PBEsol gives scheelite lutetium niobate [I4₁/a] (+0.5% biaxial strain in the (001) plane) an energy relative to the unstrained cell of 0.661 meV/atom and a mean in-plane stress, positive in tension of 1.801 GPa.
HSEsol predicts that Ta₆GeSi₂ [P6̄2m] has a calculated band gap of 0.0 eV.
SevenNet-l3i5 (machine-learned potential) gives ZnSn₂Pb₂Te₅ [P3m1] a shear modulus (Hill average) of 14.21 GPa, a Young's modulus (Hill average) of 37.49 GPa, a Poisson's ratio (Hill average) of 0.319, a longitudinal speed of sound in a polycrystal of 2.837 km/s, a transverse speed of sound in a polycrystal of 1.462 km/s and an elastic Debye temperature of 150.7 K.
PBEsol+DMFT gives Co₄IrTi [F4̄3m] a largest lasting moment of a d shell in the paramagnet of 0.656 μB, a largest instantaneous moment of a d shell of 1.603 μB and a mass enhancement of the quasiparticles of 1.877.
PBEsol predicts that AlNiRuTi [F4̄3m] (remark: without LO-TO splitting) has a highest zone-center phonon of 327 cm⁻¹.
PBEsol+SOC predicts that ZrHf₃S₅Te₃ [P3m1] has a density of states within about 0.4 eV of the Fermi level of 0.284 states/eV per atom.
MACE-MPA-0 (machine-learned potential) gives Ti₃NbSi₂Ge₂ [Pmmm] a formation energy of -0.4 eV per atom.
LDA gives PbSn₂Si₅ [Cm] a lowest optical phonon at the zone centre (negative if imaginary) of 51.27 cm⁻¹.
PBEsol gives Cu₃Li [Pmm2] a phonon-limited resistivity at 300 K of 4 μΩ cm.
LDA predicts that YTlTeS [C2/m] (remark: doubtful: it includes the strain energy of another functional's geometry) has an energy of mixing from YTlTe2 and YTlS2 in the R-3m structure of 4.222 meV/atom.
r2SCAN+rVV10 gives rhombohedral Al4C3 [R-3m] a calculated band gap of 1.7 eV. In the lab, Al4C3 (R-3m) shows a band gap of 2.3 eV (single crystal, optical absorption).
HSE06 predicts that L21 AlCu₂Ti (+0.8% biaxial strain in the (001) plane) has a calculated band gap of 0.0 eV.
HSE06 predicts that InBr₂I [P6₃/mmc] has a formation energy of -0.5 eV per atom.
PET-OMat-S (machine-learned potential) gives SiCN₂ [Pmn2₁] a volume of 9 Å³ per atom.
rev-vdW-DF2 predicts that Ag2In2S3Se [C2] (remark: doubtful: the gap is so narrow that the bands may be inverted) has a hole mass (harmonic mean over directions) of 0.143 m_e.
PBEsol predicts that Si4CGe3 [Amm2] (at 9 GPa) has a volume of 17 Å³ per atom.
r2SCAN predicts that CaLa2Zn [P4/mmm] (-1.6% biaxial strain in the (100) plane) (remark: doubtful) has a mean Fermi velocity of 2.550 10⁵ m/s.
MACE-MPA-0 (machine-learned potential) gives Al₂GaIn₂P₅ [I4̄m2] an elastic constant C44 of 50.19 GPa, a Poisson's ratio (Hill average) of 0.298, a Vickers hardness (empirical estimate) of 5.841 GPa, a longitudinal speed of sound in a polycrystal of 6.060 km/s, a transverse speed of sound in a polycrystal of 3.248 km/s and an elastic Debye temperature of 379.6 K.
MS0 predicts that HgGeS [P3m1] has a volume of 24 Å³ per atom.
PET-OMat-S (machine-learned potential) predicts that Al₂GaN₃ [I4̄m2] (at 1.5 GPa) has a mean lattice thermal conductivity at 300 K of 111.1 W/(m K), a lattice thermal conductivity across the c axis at 300 K of 130.8 W/(m K) and a mean lattice thermal conductivity at 300 K with a single isotope of each element of 116.5 W/(m K).
SevenNet-l3i5+D3(BJ) (machine-learned potential) gives SiP (silicon phosphide) [R3̄m] (at 3 GPa) a volume of 19 Å³ per atom. In the lab, SiP (Cmc21) at ambient pressure shows a volume of 20.64 Å³/atom (293 K, diffraction).
PBEsol predicts that Si₂Te₃S [C2] has a longitudinal speed of sound in a polycrystal of 2.779 km/s, a transverse speed of sound in a polycrystal of 1.642 km/s and an elastic Debye temperature of 174.7 K.
PET-MAD-S 1.6+D3(BJ) (machine-learned potential) gives K4InI4Br [Cm] a volume of 41 Å³ per atom.
LDA predicts that Ca₄SbAs [P4/mmm] has a calculated band gap of 0.0 eV.
vdW-DF-cx predicts that ZnO (zinc oxide) [F4̄3m] has a calculated band gap of 0.8 eV. Measurements on it find a band gap of 3.27 eV (zinc blende).
LDA+U gives ZnAlBSe4 [I-4] an electron effective mass of 0.24 electron masses.
MACE-MPA-0 (machine-learned potential) gives SnV₃O₈ [Immm] an elastic Debye temperature of 638.8 K.
PBEsol gives Be₄S₃O [P4̄3m] (on the lattice of Be4Se3O) a static dielectric constant of 15.
r2SCAN gives FeNaO₆I [P312] a formation energy of -1.0 eV per atom.
SevenNet-l3i5 (machine-learned potential) gives Ni₂BaSi [Pmmn] (remark: without LO-TO splitting) a highest zone-center phonon of 381 cm⁻¹.
r2SCAN gives magnesium aluminate spinel (-2% biaxial strain in the (110) plane) (remark: without LO-TO splitting) a highest zone-center phonon of 801 cm⁻¹. When unstrained MgAl2O4 (cubic spinel, Fd-3m) is measured, the highest zone-centre phonon is 768 cm⁻¹ (single crystal, confocal Raman).
BEEF-vdW predicts that GaCd₂AgSe₄ [I4̄2m] has an electron effective mass of 0.05 electron masses.